Sr3P2 [I-42d] / r²SCAN+rVV10 / formation enthalpy: -1.27 eV per atom [expt.: Sr3P2 (phase not stated): formation enthalpy = -152 kcal/mol (298 K)]
Cu2Pd3Ba [P6/mmm] / r²SCAN / formation enthalpy: -0.38 eV per atom
Sr3B2N4 [Pm-3m] / r²SCAN / G: 38 GPa / elastic modulus: 97 GPa
Zr5Hf3N8(11-20) [R-3m], slab: large / RPBE / hydrogen adsorption energy calculated with the RPBE functional: -1.28 eV / nitrogen adsorption energy calculated with the RPBE functional: -1.32 eV / RPBE adsorption energy difference E_ads(H) − E_ads(N): 0.046 eV
TaAc2LiO6 [P2_1/c] / r²SCAN / formation enthalpy: -3.40 eV per atom
Zn7MgO8(10-10) [P3m1] / the study of adsorption in HSE06+D4 (starting from r²SCAN's structures) / energy change on hydrogen adsorption using the HSE06 hybrid functional with Grimme's D4 dispersion: 0.28 eV
Mo8PaTbNa8O32 [I-4] / r²SCAN (remark: 4f moments left out) / magnetic moment: 0.00 μ_B/atom
Ag2SnSeS2 [Cmc21], (100) surface / r²SCAN+rVV10 / semi-local DFT electron affinity (EA): 4.94 eV / VBM depth below vacuum (semi-local functional): 5.46 eV
KNd2CuS4 [Cmcm] / r²SCAN+rVV10 / ρ_calc: 4.44 g/cm³ / energy above the lowest-energy combination of other phases: -4 meV atom⁻¹
ScMn6Ge6 [P6/mmm] / r²SCAN / max. atomic moment: 2.42 Bohr magnetons / saturation magnetic polarisation J_s: 0.00 T / absolute value of the spin polarization at E_F: 0.00 % / E(lowest non-FM order) − E(FM): -15 meV per magnetic atom [expt.: ordered moment = 1.94 μB (for Mn, 300 K, neutron powder diffraction)]
Ti2ZrO6 [P1] / DD-RSH-CAM with spin-orbit coupling / calculated difference between the lowest direct and fundamental band gaps (E_dir − E_g) in DD-RSH-CAM: 0.02 eV
Ga2Sr2O5 [Pbam] / r²SCAN+rVV10 / G: 60 GPa / elastic modulus: 157 GPa
In2IrSr [Cmcm] / r²SCAN / magnetic moment: 0.00 μ_B/atom
Hf4DyO2N4(130) [Cmcm] / r²SCAN / work function φ: 2.12 eV
Al2Hf3N [P4_132] / r²SCAN / atomic volume: 16.1 Å³ per atom
Ir3Si5 [P21/c] / r²SCAN / G: 119 GPa / elastic modulus: 298 GPa